DFT results

SCAN gives HfInN$_{2}$ (P4/mmm) (1 + 1 superlattice) a volume of 12 Å³ per atom. r²SCAN-L predicts that CaCuSb (F$\bar{4}$3m) has a formation energy of -0.7 eV/atom. r²SCAN predicts that Bi$_{2}$NiSn (P3m1) has a formation energy of 0.3 eV/atom. PET-OMAD-S (machine-learned potential) predicts that MoTi (Pmmm) (1 + 1 superlattice) has a volume of 16 Å³ per atom. optB88-vdW gives Au$_{2}$NiO$_{4}$Rh (R$\bar{3}$m) (1 + 1 superlattice) an average DOS within approximately ±0.4 eV of the Fermi level of 0.351 states/eV per atom, a spin polarisation in the vicinity of the Fermi level of 43.00 % and a highest spin magnetic moment among all atomic sites of 0.809 μ_B. PET-OMAD-S (machine-learned potential) predicts that Ag$_{4}$Pd (Immm) has a volume of 16 Å³ per atom. HSE06 predicts that ordered WSi$_{0.5}$Ge$_{1.5}$ (Amm2) has a formation energy of 0.0 eV/atom. LDA gives Zn2C (Fm-3m) an optical transition energy (median) of 3.425 eV. MS0 predicts that Hf$_{2}$In$_{3}$Os (P6$_{3}$/mmc) has a formation energy of 0.0 eV/atom. rVV10 predicts that Ba$_{2}$CuPt (R3m) (remark: doubtful: it includes the strain energy of another functional's geometry) has a formation energy of -0.5 eV/atom. rev-vdW-DF2 predicts that a nanosheet of InSb$_{2}$Te$_{4}$ (two layers, turned 180°, Te over Te) (remark: doubtful) has an average DOS within approximately ±0.2 eV of the Fermi level of 0.519 states/eV per atom. PET-OMat-S (machine-learned potential) predicts that AlTa$_{2}$W (P4/mmm) has an incompressibility of 196 GPa. r²SCAN+rVV10 predicts that a sheet of ZnSnO3 (two layers, turned 180°, O over a deeper O) (remark: doubtful) has a workfunction of 5.5 eV. HSE06 gives ordered AgAl$_{0.5}$Ga$_{0.5}$S$_{2}$ (I$\bar{4}$) (1 + 1 superlattice) a computed band gap of 2.7 eV. HSE12s+SOC gives AsIrLaRuSi (P4mm) (2 + 2 superlattice) a computed band gap of 0.0 eV. r²SCAN gives CoPt$_{2}$W (Cmcm) (remark: doubtful: it includes the strain energy of another functional's geometry) a formation energy of -0.1 eV/atom. r²SCAN gives CoCu$_{2}$Ni$_{2}$ (I4mm) a net magnetic moment μ of 0.6 μB/atom. OFR2 predicts that Nb3Sb (Pm-3n) has a volume of 18 Å³ per atom. In the lab, Nb3Sb (Pm-3n) shows a volume of 18.24 Å³/atom (diffraction). optB86b-vdW predicts that Hf2NiCu3Al2 (P3m1) has an average DOS within approximately ±0.4 eV of the Fermi level of 0.443 states/eV per atom. LDA predicts that Ti2Rh (C2/m) (remark: doubtful: it includes the strain energy of another functional's geometry) has a formation energy of -0.5 eV/atom. r²SCAN predicts that YNi2Si2 (P4/nmm) has a volume of 15 Å³ per atom. When YNi2Si2 (I4/mmm) is measured, the volume is 14.97 Å³/atom (diffraction). SevenNet-0 (machine-learned potential) gives CoMnN$_{2}$ (P$\bar{4}$m2) (1 + 1 superlattice) an incompressibility of 242 GPa. r²SCAN-L gives AuSn (P6/mmm) (3 + 3 superlattice) an average DOS within approximately ±0.4 eV of the Fermi level of 0.446 states/eV per atom. HISS predicts that CoInSn (P4/mbm) (1 + 1 superlattice) has an average DOS within approximately ±0.4 eV of the Fermi level of 0.368 states/eV per atom. HSE06 predicts that ordered KRhSe$_{0.5}$S$_{1.5}$ (Cm) (remark: doubtful) has a hole effective mass (harmonic mean over directions) of 1.565 m₀. PET-OMat-S (machine-learned potential) predicts that Au$_{2}$NiSr (R3m) has a shear modulus (VRH average) of 20.29 GPa, a Hill-averaged Young's modulus of 54.35 GPa, an elastic constant C$_{11}$ of 108.2 GPa, an elastic constant C$_{12}$ of 52.58 GPa, an elastic constant C$_{13}$ of 34.61 GPa and an elastic constant C$_{33}$ of 68.72 GPa. HSE06 gives Sc<sub>2</sub>RuCu (Fm-3m) an average DOS within approximately ±0.4 eV of the Fermi level of 0.449 states/eV per atom. HISS gives Sc6Ru4FeCo (Pmma) (2 + 2 superlattice) an average DOS within approximately ±0.4 eV of the Fermi level of 0.399 states/eV per atom, a spin polarisation in the vicinity of the Fermi level of -17.44 % and a highest spin magnetic moment among all atomic sites of 3.034 μ_B. PBEsol+DMFT predicts that Fe$_{2}$LaScW$_{2}$ (Pmna) (2 + 2 superlattice) has a long-time d-shell moment in the paramagnet (maximum over sites) of 0.545 μ_B, a largest instantaneous d-shell magnetic moment of 1.898 μ_B and a quasi-particle mass in units of the bare band mass of 1.479. HSE06 predicts that Ag2Cd2InGa (Pm) (remark: doubtful: it relaxed to a cell whose proportions differ from the given one's by over 8%) has a formation energy of 0.0 eV/atom. HSE06 gives AsBiGe$_{2}$P$_{2}$Sn$_{2}$Zn$_{2}$ (P1) (2 + 2 superlattice) a formation energy of 0.0 eV/atom. LDA predicts that Ti2Ru3BiSb (R3m) (1 + 1 superlattice) (remark: doubtful: it includes the strain energy of another functional's geometry) has a formation energy of -0.4 eV/atom.